First-principles data

Lu2O2Se (P-3m1)
functional: r²SCAN
cell parameter a: 3.742 Å
c-axis lattice parameter: 6.681 Å
density: 9.448 g/cm3
mean nearest-neighbour distance: 2.366 Å
measured: a = 3.741 Å (single crystal, 100 K, single-crystal X-ray diffraction)

Ag1 Bi1 S4 Sn1 (Imma)
functional: r²SCAN
cell parameter a: 7.762 Å
b lattice parameter: 7.937 Å
c-axis lattice parameter: 11.19 Å
density: 5.431 g/cm3
mean nearest-neighbour distance: 2.589 Å

C1 Ge2 Pb2 Sn1 (I-4m2)
functional: r²SCAN
cell parameter a: 4.183 Å
c-axis lattice parameter: 18.02 Å
density: 7.272 g/cm3
mean nearest-neighbour distance: 2.520 Å
shortest C–X distance (X in the first shell): 2.422 Å
distance from carbon to the furthest atom in its first coordination sphere: 2.422 Å

B1 Ga1 P2 (P3m1)
functional: HSE06
cell parameter a: 3.505 Å
c-axis lattice parameter: 11.85 Å
density: 3.753 g/cm3
mean nearest-neighbour distance: 2.100 Å
shortest P–X distance (X in the first shell): 1.975 Å
distance from phosphorus to the furthest atom in its first coordination sphere: 2.351 Å

MoPt4 (I4/m)
functional: r²SCAN
cell parameter a: 6.236 Å
c-axis lattice parameter: 3.905 Å
density: 19.16 g/cm3
mean nearest-neighbour distance: 2.743 Å
shortest Mo–X distance (X in the first shell): 2.757 Å
distance from molybdenum to the furthest atom in its first coordination sphere: 2.789 Å

Gd3 O1 Sc1 (Pm-3m), pressurized to 3 GPa
functional: PBEsol
remark: not the ground state
cell parameter a: 4.762 Å
density: 8.192 g/cm3
mean nearest-neighbour distance: 2.578 Å
shortest O–X distance (X in the first shell): 2.381 Å
distance from oxygen to the furthest atom in its first coordination sphere: 2.381 Å
dilatation ΔV/V: -3.982 %

Cd1 Mg1 O3 Zn1 (P3m1), ε<sub>biax</sub> = -1% in the (0001) plane
functional: r²SCAN
cell parameter a: 3.284 Å
c-axis lattice parameter: 8.412 Å
density: 5.285 g/cm3
mean nearest-neighbour distance: 1.993 Å
shortest Cd–X distance (X in the first shell): 2.163 Å
distance from cadmium to the furthest atom in its first coordination sphere: 2.196 Å

ScSbNi2O6 (R3)
functional: HSE06
remark: not the ground state
cell parameter a: 5.167 Å
c-axis lattice parameter: 14.03 Å
density: 5.836 g/cm3
mean nearest-neighbour distance: 2.003 Å
shortest Ni–X distance (X in the first shell): 2.038 Å
distance from nickel to the furthest atom in its first coordination sphere: 2.151 Å
measured: a = 5.163, c = 14.008 Å (powder, 20 K, synchrotron X-ray diffraction)

Cu1 Ni2 Sn1 (P4/mmm)
functional: PBEsol
cell parameter a: 3.769 Å
c-axis lattice parameter: 3.607 Å
density: 9.713 g/cm3
mean nearest-neighbour distance: 2.608 Å
mean bond length at the Ni site for 12-fold coordination: 2.627 Å

Bi1 Ca2 O1 Sb1 Sr2 (I4mm), +2% [001] uniaxial strain
functional: r²SCAN
cell parameter a: 4.795 Å
c-axis lattice parameter: 17.43 Å
density: 4.992 g/cm3
mean nearest-neighbour distance: 2.805 Å
shortest Sb–X distance (X in the first shell): 3.313 Å
distance from antimony to the furthest atom in its first coordination sphere: 3.462 Å

Ti2Ru3Sb2 (R3m)
functional: HSE06
cell parameter a: 4.351 Å
c-axis lattice parameter: 21.14 Å
density: 9.235 g/cm3
mean nearest-neighbour distance: 2.626 Å

Hf1 Mg1 O5 Si1 (Cc)
functional: r²SCAN
cell parameter a: 7.019 Å
b lattice parameter: 8.280 Å
c-axis lattice parameter: 7.362 Å
density: 5.297 g/cm3
mean nearest-neighbour distance: 1.762 Å
β (conventional cell): 114.3 degrees

CuInAl4O8 (F-43m)
functional: r²SCAN
cell parameter a: 8.219 Å
density: 4.956 g/cm3
mean nearest-neighbour distance: 1.930 Å
mean bond length at the Al site for 6-fold coordination: 1.924 Å

Al2 Ga1 P2 Sb1 (I-4m2), pressurized to 2 GPa
functional: r²SCAN
cell parameter a: 3.992 Å
c-axis lattice parameter: 17.00 Å
density: 3.768 g/cm3
mean nearest-neighbour distance: 2.416 Å
shortest Al–X distance (X in the first shell): 2.380 Å
distance from aluminum to the furthest atom in its first coordination sphere: 2.585 Å

C2 Si1 Ti1 (P6<sub>3</sub>mc)
functional: r²SCAN
cell parameter a: 3.228 Å
c-axis lattice parameter: 10.37 Å
density: 3.549 g/cm3
mean nearest-neighbour distance: 1.916 Å

LiTiIrSi (F-43m)
functional: r²SCAN
cell parameter a: 5.955 Å
density: 8.651 g/cm3
mean nearest-neighbour distance: 2.579 Å
mean bond length at the Si site for 8-fold coordination: 2.579 Å

Al1 Ga2 N3 (P3m1), +1.5% [0001] uniaxial strain
functional: r²SCAN
cell parameter a: 3.146 Å
c-axis lattice parameter: 7.843 Å
density: 5.149 g/cm3
mean nearest-neighbour distance: 1.924 Å
shortest Ga–X distance (X in the first shell): 1.943 Å
distance from gallium to the furthest atom in its first coordination sphere: 1.981 Å

Ga2 In2 P1 Sb3 (R3m)
functional: r²SCAN
cell parameter a: 4.368 Å
c-axis lattice parameter: 42.94 Å
density: 5.375 g/cm3
mean nearest-neighbour distance: 2.608 Å

Ga4 In1 P3 Sb2 (R3m), ε<sub>biax</sub> = +3% in the (0001) plane
functional: r²SCAN
cell parameter a: 4.239 Å
c-axis lattice parameter: 49.85 Å
density: 4.688 g/cm3
mean nearest-neighbour distance: 2.494 Å
shortest Sb–X distance (X in the first shell): 2.617 Å
distance from antimony to the furthest atom in its first coordination sphere: 2.657 Å

Ir1 Nb3 Pt2 (P4/mmm)
functional: r²SCAN
cell parameter a: 2.824 Å
c-axis lattice parameter: 12.10 Å
density: 14.83 g/cm3
mean nearest-neighbour distance: 2.802 Å

F5 Ga1 In2 (I4mm)
functional: r2SCAN+rVV10
cell parameter a: 5.851 Å
c-axis lattice parameter: 8.837 Å
density: 4.328 g/cm3
mean nearest-neighbour distance: 2.017 Å
shortest Ga–X distance (X in the first shell): 1.792 Å
distance from gallium to the furthest atom in its first coordination sphere: 1.868 Å

CaMgAsCl (R-3m)
functional: HSE06+D3
cell parameter a: 4.282 Å
c-axis lattice parameter: 37.47 Å
density: 2.927 g/cm3
mean nearest-neighbour distance: 2.693 Å

Cr1 V7 (I4/mmm)
functional: r²SCAN
cell parameter a: 4.181 Å
c-axis lattice parameter: 11.88 Å
density: 6.536 g/cm3
mean nearest-neighbour distance: 2.552 Å
shortest Cr–X distance (X in the first shell): 2.545 Å
distance from chromium to the furthest atom in its first coordination sphere: 2.545 Å

Si1 Te1 (Cmc2<sub>1</sub>), ε<sub>biax</sub> = -3% in the (010) plane
functional: r2SCAN+D3(BJ)
cell parameter a: 3.717 Å
b lattice parameter: 15.11 Å
c-axis lattice parameter: 3.937 Å
density: 4.677 g/cm3
mean nearest-neighbour distance: 2.423 Å
shortest Si–X distance (X in the first shell): 2.337 Å

CrCuTe4 (P2/m), -3% biaxial strain in the (100) plane
functional: r²SCAN
cell parameter a: 5.755 Å
b lattice parameter: 3.850 Å
c-axis lattice parameter: 7.023 Å
density: 6.685 g/cm3
mean nearest-neighbour distance: 2.627 Å
shortest Cu–X distance (X in the first shell): 2.537 Å

Ge2 Pt1 (Pnnm), +1.2% [001] uniaxial strain
functional: r²SCAN
cell parameter a: 5.744 Å
b lattice parameter: 6.216 Å
c-axis lattice parameter: 2.992 Å
density: 10.58 g/cm3
mean nearest-neighbour distance: 2.507 Å
shortest Ge–X distance (X in the first shell): 2.501 Å
measured: Ge2 Pt1 (Pnnm): a = 5.779, b = 6.197, c = 2.914 Å (diffraction, on the paper's own axes)

Ag1 Mg1 Y2 (Fm-3m)
functional: r²SCAN
cell parameter a: 7.425 Å
density: 5.029 g/cm3
mean nearest-neighbour distance: 3.215 Å

As2 La3 Se1 (C2/m)
functional: r²SCAN
cell parameter a: 7.546 Å
b lattice parameter: 13.10 Å
c-axis lattice parameter: 4.360 Å
density: 6.093 g/cm3
mean nearest-neighbour distance: 3.059 Å
mean bond length at the As site for 6-fold coordination: 3.069 Å

monoclinic NiP<sub>2</sub>, ε<sub>biax</sub> = +1.5% in the (010) plane
functional: r²SCAN
cell parameter a: 6.557 Å
b lattice parameter: 5.538 Å
c-axis lattice parameter: 5.675 Å
density: 4.453 g/cm3
mean nearest-neighbour distance: 2.197 Å
shortest P–X distance (X in the first shell): 2.197 Å
measured: NiP2 (C2/c): a = 6.374, b = 5.616, c = 5.629 Å (single crystal, 100 K, single-crystal X-ray diffraction, on the paper's own axes); unstrained NiP2 (C2/c): density = 4.62 g/cm³

Ga3 In1 P3 Sb1 (P3m1)
functional: r²SCAN
cell parameter a: 4.046 Å
c-axis lattice parameter: 13.37 Å
density: 4.720 g/cm3
mean nearest-neighbour distance: 2.428 Å
shortest In–X distance (X in the first shell): 2.516 Å
distance from indium to the furthest atom in its first coordination sphere: 2.561 Å

As4 Cd2 Ge1 Sn1 (I-42m)
functional: r²SCAN
cell parameter a: 5.905 Å
c-axis lattice parameter: 12.29 Å
density: 5.546 g/cm3
mean nearest-neighbour distance: 2.530 Å
mean bond length at the Cd site for 4-fold coordination: 2.625 Å

Pt2NiGe (Fmmm)
functional: PBEsol
cell parameter a: 7.311 Å
b lattice parameter: 7.674 Å
c-axis lattice parameter: 7.799 Å
density: 15.83 g/cm3
mean nearest-neighbour distance: 2.492 Å